[r2SCAN] ZrSc7Ca4O16 (Pmc2_1): atomic volume = 11.8 Å^3/atom
[PBEsol] V2Zr2O (Fd-3m): atomic volume = 14.5 Å^3/atom
[r²SCAN+rVV10] ReTeS (F-43m): atomic volume = 21.4 Å^3/atom [experiment: volume = 21.19 Å³/atom (diffraction)]
[r²SCAN+rVV10] YLuLi2Te4 (P2/m): atomic volume = 27.9 Å^3/atom
[r2SCAN] B4AsP3 (I-42m): atomic volume = 12.1 Å^3/atom
[r2SCAN] Co3Pa (P6_3/mmc): atomic volume = 13.7 Å^3/atom
[r²SCAN+rVV10] Ir2SnTe2S (P2_1/c): atomic volume = 20.9 Å^3/atom
[r²SCAN+rVV10] Sc4Cs3Se8 (R-3m): atomic volume = 29.8 Å^3/atom
[r2SCAN] Nb8InLu7O31 (P1): atomic volume = 12.1 Å^3/atom
[r2SCAN] ditantalum boride (Ta2B) (P-3m1): atomic volume = 14.5 Å^3/atom [experiment: Ta2B (I4/mcm): volume = 13.56 Å³/atom (diffraction)]
[r2SCAN] Hf2NiCdO7 (Cmcm): atomic volume = 10.9 Å^3/atom
[r²SCAN+rVV10] ordered Cd1.5Zn3.5Cl8 (P2_1/m): atomic volume = 24.1 Å^3/atom
[r2SCAN] PbMgTeO6 (P321): atomic volume = 11.9 Å^3/atom
[r2SCAN] Cu2Pd3 (I4/mmm): atomic volume = 13.6 Å^3/atom
[r2SCAN] Fe2LaSi2 (I4/mmm): atomic volume = 17.1 Å^3/atom
[r²SCAN+rVV10] InCs7As8S16 (P1): atomic volume = 29.9 Å^3/atom
[r2SCAN] CuY8Sr3F32 (P1): atomic volume = 13.1 Å^3/atom
[r2SCAN] BiSnW12Ta9 (P4/nmm): atomic volume = 17.8 Å^3/atom
[r2SCAN] ZnAl6GeP8 (Pmn21): atomic volume = 20.4 Å^3/atom
[r2SCAN] Mg3KSbTe2 (P6_3mc): atomic volume = 33.1 Å^3/atom
[r2SCAN] PtNi2Co3 (C2/m): atomic volume = 11.6 Å^3/atom
[r²SCAN+rVV10] Al7Sb2Te8 (C2): atomic volume = 32.5 Å^3/atom
[r2SCAN] Ca8PoS7 (R-3m): atomic volume = 24.4 Å^3/atom
[r2SCAN] YLuCs2Si2S8 (P2_1): atomic volume = 26.9 Å^3/atom